DFT results

| formula | symmetry | case | theory | volume [Å³ per atom] | observed |
|---|---|---|---|---|---|
| TaW₂MoS₈ (tantalum tungsten molybdenum sulfide) | P6̄m2, No. 187 | - | PBE+D3(BJ) | 17.7 | - |
| cubic Ag2O | Pn-3m | - | optB88-vdW | 18.6 | volume 17.50 Å³/atom (diffraction) |
| ordered WSe₁.₇₅Te₀.₂₅ | P3m1, No. 156 | -2.4% equibiaxial strain in (0001) | GFN1-xTB (tight binding) | 18.1 | - |
| intermetallic CoPd | C2/m, No. 12 | -1% equibiaxial strain in (100) | PBE | 13.2 | - |
| GaGeInO₄ | R3m, No. 160 | - | LDA | 12.6 | - |
| ordered Sc₀.₈In₀.₂N | I4/m, No. 87 | +1% equibiaxial strain in (001) | PBEsol | 11.6 | - |
| K₃BiCl₆ (potassium bismuth chloride) | Fm3̄m, No. 225 | - | PBEsol | 34.9 | - |
| Ti₂WMoSi₄ (titanium tungsten molybdenum silicide) | Pm, No. 6 | - | PBE | 14.6 | - |
| Y3LuO6 | R3 | +1.2% biaxial strain in the (0001) plane | PBE | 14.7 | - |
| NiPt | P3m1 | +1.6% biaxial strain in the (11-20) plane | PBE | 13.9 | - |
| zirconium germanate | C2/m, No. 12 | - | r2SCAN | 13.0 | ZrGeO4 (I41/a): volume 10.41 Å³/atom (diffraction) |
| ordered Zn₀.₅Hg₀.₅Se | P4/mmm, No. 123 | under 1.5 GPa | PBE | 21.6 | - |